DFT results

At the r2SCAN meta-GGA level, Ta2NbCN2 (Pm) (+1.5% uniaxial strain along [010]) shows a DOS within ~0.2 eV of EF of 0.212 states/eV per atom, an E(ε) − E(0) of 5.035 meV atom⁻¹ and a uniaxial tensile stress (negative in compression) of 8.992 GPa.
According to DFT-LDA, orthorhombic ordered Zr0.5Ti0.5Pb (Pmma, #51) (under uniaxial strain of +1% in the [100] direction) has a longest Ti–X distance (X = first-shell neighbor) of 3.319 Å and a mean transverse strain ε_trans of -0.390 %.
According to PET-OMat-S (machine-learned potential), monoclinic ordered PtGe0.375Si0.625 (Cm, #8) has a ΔEf of -0.6 eV atom⁻¹.
In the lab, Sc2O3 (Ia-3) shows a formation enthalpy of -1908 kJ/mol (298 K, Kubaschewski thermochemical tables). According to GGA-PBEsol, orthorhombic Sc2O3 (Fdd2, #43) has a ΔEf of -3.5 eV atom⁻¹.
At the GGA-PBEsol level, TaCoAl2 (I-4m2) shows a cell volume per atom of 14 Å^3/atom.
As measured, unstrained TaN (ε, hexagonal, P-62m) has a = 5.191, c = 2.906 Å and a density of 13800 kg/m³. At the GGA-PBEsol level, ε-TaN (P-62m, #189) (under uniaxial strain of -0.8% in the [0001] direction) shows a lattice parameter along the a axis of 5.194 Å, a c lattice constant of 2.874 Å, a theoretical density of 14.47 g/cc, a nearest-neighbor distance averaged over all atoms of 2.077 Å, a smallest first-neighbour distance of tantalum of 2.041 Å and a longest Ta–X distance (X = first-shell neighbor) of 2.150 Å.
At the GGA-PBE level, tetragonal Sn2GeC (P-4m2, #115) (biaxially strained by +2% in the (001) plane) (remark: doubtful) shows a DOS within ~0.2 eV of EF of 0.158 states/eV per atom.
At the PBEsol+U level, tetragonal Ba2TiSnO6 (P4/mmm, #123) (in the unit cell of Pb2TiSnO6) shows a theoretical band gap of 2.3 eV.